{"compound": "Tm4CdHgS8", "space_group": "F-43m", "method": "TPSS", "remark": "doubtful", "density of electronic states g(E) within roughly 0.4 eV on either side of the Fermi level [states/eV per atom]": 1.168, "spin polarisation near the Fermi level [%]": -87.40}
{"compound": "Rb4PBr", "space_group": "P-6m2", "method": "PBE+D3(BJ)", "volume [Å3/atom]": 37.1}
{"compound": "delta′-Ti2N", "space_group": "I41/amd", "method": "optB88-vdW", "Fermi-level density of states [states/eV per atom]": 0.417}
{"compound": "KLaTi2O6", "space_group": "Fm-3m", "method": "SevenNet-l3i5 (machine-learned potential)", "longitudinal wave speed cL in a polycrystal [km s⁻¹]": 7.710, "isotropic aggregate VS [km s⁻¹]": 4.374, "Debye characteristic temperature from elastic data [K]": 629.6}
{"compound": "Sr3Fe2O5Cl2", "space_group": "I4/mmm", "system": "using the Sr3Fe2O5Br2 cell parameters", "method": "PBE+D3(BJ)", "magnetization M [μB/atom]": 0.65}
{"compound": "β-tin-type InSb", "space_group": "I-4m2", "system": "+0.8% biaxial strain in the (001) plane", "experimental value": "unstrained InSb (F-43m): volume = 33.85 Å³/atom (diffraction)", "method": "PET-MAD-S 1.6 (machine-learned potential)", "volume [Å3/atom]": 27.8}
{"compound": "CdSnS3", "space_group": "R32", "method": "DFT-PBEsol", "ΔHf [eV/atom]": -0.43}
{"compound": "Zn3InAlO6", "space_group": "R3m", "system": "at 5 GPa", "method": "DFT-PBEsol", "cell parameter a [Å]": 3.261, "cell length c [Å]": 41.30, "calculated density [g/cm^3]": 5.684, "mean nearest-neighbour (NN) spacing [Å]": 1.955, "minimum first-shell distance around O [Å]": 1.906, "longest O–X distance (X = first-shell neighbor) [Å]": 2.139}
{"compound": "AuNiPdSb", "space_group": "P3m1", "method": "DFT (LDA)", "remark": "doubtful", "density of electronic states g(E) within roughly 0.2 eV on either side of the Fermi level [states/eV per atom]": 0.657, "average band velocity magnitude at EF [10⁵ m/s]": 3.818}
{"compound": "ZnSnSeTe", "space_group": "R3m", "method": "DFT-PBEsol", "calculated density [g/cm^3]": 6.668, "mean nearest-neighbour (NN) spacing [Å]": 2.810, "cell parameter a [Å]": 4.080, "cell length c [Å]": 20.24, "⟨dNN⟩ (Zn site, 6-fold coordination) [Å]": 2.787}
{"compound": "FeAl", "space_group": "Pm-3m", "experimental value": "volume = 12.32 Å³/atom (diffraction)", "method": "DFT-PBE", "volume [Å3/atom]": 12.0}
{"compound": "Ge6S5Se", "space_group": "P-3m1", "method": "PET-OMAD-S (machine-learned potential)", "ΔHf [eV/atom]": -0.27}
{"compound": "CaLa2HfZn4", "space_group": "R-3m", "system": "under uniaxial strain of +1% in the [0001] direction", "method": "SCAN", "density of electronic states g(E) within roughly 0.2 eV on either side of the Fermi level [states/eV per atom]": 0.934}
{"compound": "Na2Hf3Cl8", "space_group": "R3m", "method": "GLLB-SC", "theoretical Eg [eV]": 1.01}
{"compound": "ordered Ga0.5Al0.5N", "space_group": "P3m1", "system": "ordered, space group P3m1, 17% unlike pairs", "method": "DFT-PBE", "volume [Å3/atom]": 11.2}
{"compound": "SnFe3Ge2", "space_group": "P-6m2", "system": "spins alternating (0001) planes", "method": "DFT-PBEsol", "theoretical Eg [eV]": 0.00}
{"compound": "CoPdNiSi6", "space_group": "Imm2", "method": "WC", "density of electronic states g(E) within roughly 0.2 eV on either side of the Fermi level [states/eV per atom]": 0.171}
{"compound": "Ge2N2O", "space_group": "Cmc21", "system": "under biaxial strain of +2% in the (100) plane, other dimensions fixed", "method": "DFT-PBE", "average in-plane stress (tensile positive) [GPa]": 4.256}
{"compound": "ordered Cd0.5Hg0.5Te", "space_group": "P3m1", "system": "under uniaxial strain of -3% in the [11-20] direction", "method": "DFT-r2SCAN", "volume [Å3/atom]": 35.1}
{"compound": "spinel Co3O4", "system": "ε_biax = -1.5% in the (111) plane", "experimental value": "unstrained Co3O4 (H1_1 (spinel type), Fd-3m): a = 8.09 Å (diffraction); unstrained Co3O4 (cubic, Fd-3m): density = 6.07 g/cm³ (298 K)", "method": "DFT-PBEsol", "remark": "not the ground state", "cell parameter a [Å]": 7.943, "calculated density [g/cm^3]": 6.387, "mean nearest-neighbour (NN) spacing [Å]": 1.887, "minimum first-shell distance around Co [Å]": 1.885, "longest Co–X distance (X = first-shell neighbor) [Å]": 1.899, "strain component in the direction normal to (111) [%]": 1.524}
{"compound": "SiIn", "space_group": "P63mc", "method": "DFT-PBE", "density of electronic states g(E) within roughly 0.2 eV on either side of the Fermi level [states/eV per atom]": 0.518, "average band velocity magnitude at EF [10⁵ m/s]": 7.258, "energy difference ΔE with respect to the I-4m2 phase [meV atom⁻¹]": 56.09}
{"compound": "RbYAl8", "space_group": "C2/m", "method": "DFT-r2SCAN", "density of electronic states g(E) within roughly 0.2 eV on either side of the Fermi level [states/eV per atom]": 0.220}
{"compound": "WTaS2Te2", "system": "sheet", "method": "DFT-PBEsol", "ΔHf [eV/atom]": -0.53}
{"compound": "ordered Si0.5Sn0.5", "space_group": "R-3m", "method": "DFT-PBEsol", "cell parameter a [Å]": 4.240, "cell length c [Å]": 20.70, "calculated density [g/cm^3]": 4.538, "mean nearest-neighbour (NN) spacing [Å]": 2.470}